First-principles data

Calculations on LiCuZnHfS₄ in P222, No. 16 (+1% uniaxial deformation along [010]) with r2SCAN0 yield a calculated E_gap of 3.45 eV.

Calculations on Rh₃Al₄ in R-3m, No. 166 with DFT-PBEsol yield an average DOS within approximately ±0.2 eV of the Fermi level of 0.473 states/eV per atom.

Calculations on Ag₂SiSeTe₂ in Cmc2₁, No. 36 ((100) biaxial strain, ε = -0.8%) with DFT-r2SCAN yield a calculated E_gap of 0.71 eV.

Calculations on CuGeF₆ in P-1, No. 2 with DFT-HSE06 yield a maximum site-projected spin moment of 0.866 Bohr magnetons.

Calculations on C₁₀H₁₀Cl₄N₂Pt in C2/m, No. 12 (under an applied pressure of 1.5 GPa) with DFT (LDA) (remark: doubtful) yield a harmonic mean of the directional hole effective masses of 4.259 m_0.

Calculations on MgHg2ZnSe4 in R3m (on the lattice of MgHg2ZnS4) with SCAN0 yield a calculated E_gap of 2.12 eV.

Calculations on YPd₄Cu₂Ga in R-3m, No. 166 with PET-OMAD-S (machine-learned potential) yield a lowest zone-center optical phonon frequency (negative if imaginary) of 66.16 1/cm.

Calculations on HfZrSe₂Te₂ in P-3m1, No. 164 ((0001) biaxial strain, ε = +0.5%) with HSE06+D3(BJ) yield a calculated lowest direct band-gap energy E_dir of 0.966 eV.

With DFT-r2SCAN, we obtain for TaSi₃CGe₃ in P3m1, No. 156 an average DOS within approximately ±0.2 eV of the Fermi level of 0.264 states/eV per atom.

With r2SCAN+rVV10, we obtain for La3Au2Sn4 in C2/m an atomic volume of 27.7 Å^3/atom.

With LDA (VWN), we obtain for Fe5Ge in P4/mmm a total magnetic moment per atom of 1.87 μB per atom.

With DFT-PBEsol, we obtain for Cd₂SnS₃ in P-3m1, No. 164 a c44 of 35.98 GPa, a Voigt-Reuss-Hill Poisson ratio ν_VRH of 0.320, an isotropic aggregate V_P of 4.500 km/s, a polycrystalline transverse sound velocity of 2.316 km/s and an elastic Debye temperature θ_D of 279.6 K.

Calculations on FeSb2O6 in P-31m with PET-OMat-S (machine-learned potential) yield an atomic volume of 12.4 Å^3/atom.

With HISS, we obtain for tantalum phosphide (TaP) in Fm-3m, No. 225 a calculated E_gap of 0.00 eV. Experiment gives TaP (I41md) a band gap of 0 eV (metallic, no gap).

Calculations on TaTiCo₃Cu in R3m, No. 160 with DFT (LDA) (remark: doubtful: it includes the strain energy of another functional's geometry) yield a ΔH_f of -0.22 eV/atom.

With DFT-r2SCAN, we obtain for PbTi4O9 in C2 a harmonic mean of the directional hole effective masses of 2.857 m_0, a G_VRH of 25.59 GPa, a Hill-averaged Young's modulus of 69.85 GPa, a Voigt-Reuss-Hill Poisson ratio ν_VRH of 0.365 and an isotropic aggregate V_P of 5.067 km/s.